WMo₂VS₆O₂ [Cm]
functional: rVV10
density of electronic states g(E) within roughly 0.4 eV on either side of the Fermi level: 0.171 states/eV per atom

MoGeSi [I4mm], (110) surface, 9.2 Å film
functional: LDA
remark: doubtful: it includes the strain energy of another functional's geometry
γ_surf: 2.31 J/m2

half-Heusler ScNiSb
functional: PBE0
computed energy band gap: 1.02 eV
expt.: band gap = 0.38 eV (Arrhenius fit of resistivity)

NaNO₂ [Imm2], (010) surface, 13.5 Å film
functional: HSE06@PBE
computed minimum direct band gap: 3.915 eV
expt.: bulk NaNO2 (Imm2): optical gap = 3.22 eV (77 K, optical absorption onset)

scandium aluminum oxide (Sc₃AlO₆) [R3]
functional: PBEsol
mean atomic volume: 10.7 Å³/atom

silver copper oxide (AgCuO₄) [Imma], (110) surface, 6.1 Å film
functional: PBEsol
mean distance to the closest neighbouring atom: 1.882 angstrom
distance between the top and bottom atomic planes of the slab: 4.814 angstrom
closest atom–atom distance: 1.807 angstrom

CsCNS [Pnma], (100) surface, 12.3 Å film
functional: PBE
valence band maximum below the vacuum level: 5.54 eV

4H-Cu
functional: PET-OMAD-S (machine-learned potential)
mean atomic volume: 11.3 Å³/atom
expt.: Cu (Fm-3m): volume = 11.81 Å³/atom (diffraction)

GeSb₂Te₄ [R3m], 2D form, 2 layers
functional: optB86b-vdW
remark: doubtful
work function: 5.39 eV

CaMn2Se4 [Fd-3m]
functional: vdW-DF
remark: not the ground state; doubtful: it includes the strain energy of another functional's geometry
ΔE_f: -0.81 eV atom⁻¹

gallium arsenide (GaAs)
functional: HSE06@PBE
computed energy band gap: 1.23 eV
expt.: band gap = 1.43 eV (zincblende)

SnSeS [Imma]
functional: PET-OMat-S (machine-learned potential)
mean atomic volume: 26.0 Å³/atom